Computed values

triclinic SbTe2IO12 [P-1]
functional: HSE06 hybrid DFT
calculated band gap: 2.95 eV

RbBaNbO4 [Pnma]
functional: HSE06 hybrid DFT
calculated band gap: 5.87 eV

orthorhombic ScGe3N5 [Pnma]
functional: r2SCAN meta-GGA
calculated band gap: 2.59 eV

triclinic In2SnO5 [P1]
functional: r2SCAN+rVV10
calculated band gap: 1.73 eV

monoclinic Sr2GeO3 [P21/c]
functional: r2SCAN meta-GGA
calculated band gap: 2.88 eV

tetragonal Li2AgF6 [P42/mnm]
functional: r2SCAN meta-GGA
calculated band gap: 0.68 eV

orthorhombic Y2Sc2ZrP3 [Pnma]
functional: r2SCAN+rVV10
calculated band gap: 0.00 eV

chalcopyrite magnesium silicon arsenide
functional: HSE06 hybrid DFT
calculated band gap: 1.78 eV
measured: band gap 1.83 eV

orthorhombic Na2Os2Sb5 [Fmmm], no spin
functional: r2SCAN meta-GGA
calculated band gap: 0.00 eV

rhombohedral MgZn4Te5 [R3m]
functional: HSE06+D3
calculated band gap: 2.44 eV

monoclinic aluminum orthoborate [C2/c]
functional: DD-r2SCANH
calculated band gap: 10.69 eV

Ba5(BO3)3Cl [C2221]
functional: G0W0 with spin-orbit coupling
calculated band gap: 6.22 eV